Simulation summary

[PET-MAD-S 1.6 (machine-learned potential)] ZnTlAlSe₃Te (space group P1, No. 1), biaxially strained by -1.5% in the (001) plane (remark: without LO-TO splitting): highest-frequency Γ mode without LO–TO splitting = 352 cm^-1
[rVV10] CH₂ClF (space group P2₁, No. 4), at p = 4 GPa: mean atomic volume = 10 Å³/atom [measured: CH2ClF (P21) at ambient pressure: volume 13.39 Å³/atom (30 K, diffraction)]
[mBJ] Na₂SrPbCl₆ (space group R3, No. 146) (remark: doubtful): hole effective mass (harmonic mean over directions) = 6.293 m_0
[PBEsol] CaSiF₆ (space group Fm-3m, No. 225): one-third of the trace of the high-frequency dielectric tensor = 1.849, isotropically averaged refractive index n(λ → ∞) = 1.360, extraordinary minus ordinary refractive index = 0.000
[HSEsol] CaMg₃Se₄ (space group Cm, No. 8), at p = 1 GPa: calculated minimum direct band gap = 2.661 eV
[PBEsol] Cu₃BiS₄ (space group P-43m, No. 215): ΔHf = -0.2 eV atom⁻¹
[PBEsol] CuTaO3 (space group R-3c): CBM effective mass = 0.57 m_0
[PBEsol] Sn₂GeSi (space group Fmm2, No. 42), (100) in-plane biaxial strain of -1.5%, no out-of-plane cell relaxation: electronic DOS in a window of about ±0.2 eV centered on the Fermi energy = 0.115 states/eV per atom, ΔE vs. the undeformed cell = 4.675 meV atom⁻¹, direction-averaged in-plane stress σip (positive for tension) = -1.746 GPa
[PBEsol] SnC₆Si (space group P3m1, No. 156): bulk modulus B0 = 210 GPa
[PBEsol] CaRu₂Sb₂ (space group I4/mmm, No. 139), at the lattice parameters of LaRu₂Sb₂ (remark: without LO-TO splitting): highest-frequency Γ mode without LO–TO splitting = 253 cm^-1
[LDA] ilmenite-type MgSnO₃: mean atomic volume = 11 Å³/atom
[PBEsol] Na₂Au₂SnPbO₄ (space group C2, No. 5): mean atomic volume = 16 Å³/atom
[OFR2] SiWCN (space group P3m1): calculated VBM–CBM gap = 0.0 eV
[r2SCAN+SOC] YRh₃Ga₂ (space group P6/mmm, No. 191): mean atomic volume = 17 Å³/atom
[PET-OMAD-S (machine-learned potential)] InAl₂P₂As (space group Imm2, No. 44): bulk modulus B0 = 71 GPa
[HISS] Al₅N₂SbP₂ (space group Cm, No. 8): electronic DOS in a window of about ±0.4 eV centered on the Fermi energy = 0.081 states/eV per atom, excess enthalpy over a mechanical mixture of Imm2 Al₅N₂P₃ and Imm2 Al₅N₂Sb₃ = 20.52 meV atom⁻¹